formula; symmetry; case; method; remark; result; observed
Hg3STe2; I-4m2; -; PET-OMAD-S (machine-learned potential); -; formation energy from the elements -0.1 eV per atom; -
YTaSe4; P2/c; -; PBEsol; -; mean first-shell distance at the Se site 2.523 Å; -
TiW3Al2C2; P3m1; -; PET-OMat-S (machine-learned potential); without LO-TO splitting; highest optical phonon frequency at Γ 660 cm^-1; -
Pt2Al3; P-3m1; -; PBEsol; -; ρ0 × λ (∥ c) 27.57 10⁻¹⁶ Ω m²; -
Ca2ZnN2; I4/mmm; (001) in-plane biaxial strain of -0.8%; PBE; -; V/N 16 A^3/atom; unstrained Ca2ZnN2 (I4/mmm): volume = 16.26 Å³/atom (diffraction)
ordered Sn0.5Ge0.5O2; Cmmm; -; LDA; doubtful: it includes the strain energy of another functional's geometry; formation energy from the elements -2.0 eV per atom; -
ZnSe (zinc(II) selenide); P6_3/mmc; -; PET-OMat-S (machine-learned potential); -; energy difference ΔE with respect to the zincblende phase 323.3 meV per atom; -
omega-phase titanium; -; (0001) in-plane biaxial strain of -1%; GFN1-xTB (tight binding); -; "elastic strain energy 2.304 meV per atom; direction-averaged in-plane stress σip (positive for tension) -3.285 GPa"; -
AlBN2; Cm; (001) in-plane biaxial strain of +0.5%; LDA; -; "elastic strain energy 0.677 meV per atom; direction-averaged in-plane stress σip (positive for tension) 2.671 GPa"; -
delta-hafnium mononitride; -; P = 20 GPa; PBEsol; -; mean free path of electrons at 300 K 7.527 nm; -
VWSi; F-43m; -; PET-OMat-S (machine-learned potential); -; formation energy from the elements 0.6 eV per atom; -
w-aluminum nitride; -; (0001) in-plane biaxial strain of -2%; PET-MAD-S 1.6+D3(BJ) (machine-learned potential); -; "average lattice thermal conductivity at 300 K 357.1 W m⁻¹ K⁻¹; κ_lat ⊥ c at 300 K 360.1 W m⁻¹ K⁻¹; c-axis lattice thermal conductivity at 300 K 351.0 W m⁻¹ K⁻¹; κl,avg (300 K, no isotope scattering) 357.6 W m⁻¹ K⁻¹"; "unstrained AlN (2H, P63mc): thermal conductivity = 2.85 W/(cm K); unstrained AlN (P63mc): thermal conductivity = 170 W/(m K) (packaging ceramic); unstrained AlN (wurtzite, P63mc): thermal conductivity = 260 W/(m K)"